Simulation summary

Formula  Space group  Case  Theory  Result  lab value
WNaO3  Pm-3m, cubic  -  r2SCAN  atomic volume 12 Å^3/atom  volume 11.50 Å³/atom (diffraction)
SrV3O7  Pmmn  -  r²SCAN+U  incompressibility 53 GPa  -
Mg2CaP2  P-3m1, trigonal  -  diffusion Monte Carlo on cohesion (with LDA's fixed nodes)  DMC atomization energy per atom 3.44 eV per atom  -
GaHgSbTe  R3m, rhombohedral  -  r²SCAN+rVV10  incompressibility 49 GPa  -
Ta2C  Pbcn, orthorhombic  -  r2SCAN  atomic volume 14 Å^3/atom  Ta2C (P-3m1): volume 13.77 Å³/atom (293 K, diffraction)
Al2CS  I-42d, tetragonal  -  GW (G₀W₀@HSE06)  calculated band gap Eg 3.2 eV  -
Al7Ag4Ca3  C2/m, monoclinic  -  r2SCAN  shear elastic modulus 36 GPa; Young modulus 92 GPa  -
CoMnB3  Cmcm, orthorhombic  (010) surface  r2SCAN  surface energy 1.6 J m-2  -
Ga5Rh3Tb2  Ibam, orthorhombic  (101) surface  r2SCAN  electron work function 4.0 eV  -
Ni3ZrP2  C2/m, monoclinic  double counting: fixed, bands: r2scan, kelvin: 600  r²SCAN+DMFT at 600 K with a fixed double counting  spectral weight on magnetic ions normalised to the total at the poorer edge of the DMFT energy gap, assigned 0 if there is no gap or a broad band sets it 0.00 %  -
Ba8As5H  I-4, tetragonal  -  r²SCAN, harmonic  r2SCAN wavenumber of the lowest Γ-point optical phonon (negative when imaginary) -40 1/cm; r2SCAN maximum zone-center phonon frequency without the nonanalytic correction 321 1/cm; min. cell-doubling phonon freq. (r2SCAN, imaginary as negative) -37 1/cm; most negative vibrational frequency with the r2SCAN meta-GGA (0 if all frequencies are real) -40 1/cm; maximum phonon energy ħω_max (r²SCAN) 368 1/cm  -
antifluorite Na2O  -  -  the RPA on the volume (on PBEsol's orbitals)  V0 (RPA) 14.15 Å^3/atom  volume 14.25 Å³/atom (diffraction)
NbScN2  P6_3/mmc, hexagonal  -  HSE06  calculated band gap Eg 0.4 eV  -
scheelite-type BiLiF4  -  (213) surface  r²SCAN+rVV10  surface energy 0.6 J m-2  -
NaCl-type BaS  -  -  r2SCAN  ρ 4.20 g/cm^3; energy relative to competing phases -334 meV/atom  density 4.25 g/cm³ (given as specific gravity)
PdLi2  P6/mmm, hexagonal  -  r2SCAN  net spin moment 0.0 Bohr magnetons per atom  -